Rb2SCl6 [Fm-3m] by TASK -> calculated bandgap energy 2.67 eV
fluorite-type H₂La [Fm3̄m], +3% biaxial strain in the (110) plane by r2SCAN+D4 -> density of electronic states g(E) within roughly 0.2 eV on either side of the Fermi level 0.315 states/eV per atom, Fermi-surface average of v_F 5.208 10⁵ m/s, Drude ħω_p (rms average over x, y and z) 3.891 eV, direction-averaged resistivity scaling figure of merit (ρ_0λ) 17.67 10⁻¹⁶ Ω m², ΔE vs. the undeformed cell 11.47 meV/atom, ⟨σ_∥⟩ (tension positive) 3.918 GPa; vs experimental value: H2La (Fm-3m): plasma energy = 3.88 eV (film, ellipsometry)
CdNa₂STe [P3m1] by DFT-HSE06 (remark: without LO-TO splitting) -> ω_max(Γ) 249 cm⁻¹
SSc₂Se₂ [Immm] by DFT-PBEsol -> bulk modulus B 55 GPa
F₄H₂InK [I422] by DFT-r2SCAN (remark: without LO-TO splitting) -> ω_max(Γ) 1308 cm⁻¹
Ca₃S₂Te [P3̄m1] by PBEsol+D3(BJ) -> Debye temperature Θ_D from the average sound velocity 374.6 K
ordered Ga₀.₂₅Al₀.₇₅P₀.₇₅Sb₀.₂₅ [Pmm2] by DFT-r2SCAN -> ΔE_f -0.52 eV per atom
SrAg5 [P6/mmm] by DFT-HSE06 -> calculated bandgap energy 0.00 eV
Au₂GeHgS₂Se₂ [C2] by DFT-HSE06 -> calculated direct gap E_g,dir 2.768 eV
Cl₆In₂Zr [P3̄m1] by DFT-r2SCAN -> lattice parameter a 7.144 angstrom, unit cell dimension c 5.910 angstrom, volumetric mass density 3.392 g/cm3, mean nearest-neighbour (NN) spacing 2.627 angstrom, average bond length from In to its 12 closest atoms 3.609 angstrom
AuCuMgTi [F4̄3m] by PBEsol+DMFT -> long-time d-shell moment in the paramagnet (maximum over sites) 0.231 μB, largest instantaneous d-shell magnetic moment 1.745 μB, quasiparticle mass enhancement factor m*/m_b 1.211
Ag₃In₂ [P3̄m1] by DFT-HSE06 -> calculated bandgap energy 0.00 eV
O₂SrZn [P3₁21] by BEEF-vdW -> cell volume per atom 16.1 Å^3/atom; vs experimental value: O2SrZn (Pnma): volume = 13.90 Å³/atom (diffraction)
ordered CuIn₀.₂Al₀.₈ [P4/mmm] by DFT-r2SCAN -> volumetric mass density 6.497 g/cm3, mean nearest-neighbour (NN) spacing 2.586 angstrom, lattice parameter a 2.927 angstrom, unit cell dimension c 16.13 angstrom, mean first-shell distance ⟨R⟩ for the Cu site 2.692 angstrom
gray As by vdW-DF3-opt1 -> calculated bandgap energy 0.00 eV; vs experimental value: As (amorphous): band gap = 1.18 eV (300 K)
CHfTeZr [P6₃mc] by DFT-PBEsol -> calculated bandgap energy 0.00 eV
K3NaH2O2Cl2 [Pm] by DFT-r2SCAN -> cell volume per atom 19.7 Å^3/atom
In6NP5 [Pmm2] by GFN1-xTB (tight binding) (remark: without LO-TO splitting) -> ω_max(Γ) 405 cm⁻¹
half-Heusler TaFeSb [F-43m] by MS1 -> CBM effective mass 0.33 mₑ
Ca₄Pd [Pm3̄m] by DFT-PBEsol (remark: without LO-TO splitting) -> ω_max(Γ) 210 cm⁻¹
Cr₃MnSn₂ [P4mm] by DFT-HSE06 -> density of electronic states g(E) within roughly 0.4 eV on either side of the Fermi level 0.615 states/eV per atom
two-layer pseudowollastonite (CaO₃Si), +2% biaxial strain in the (001) plane by DFT-r2SCAN -> distance from O to its farthest first-shell neighbor 1.673 angstrom, relative change in the (001) interplanar spacing -1.686 %
Ge₂W [I4/mmm] by DFT-PBEsol -> cell volume per atom 14.9 Å^3/atom
La2VNiO6 [R-3] by DFT-r2SCAN (remark: not the ground state) -> magnetization M 0.30 μB/atom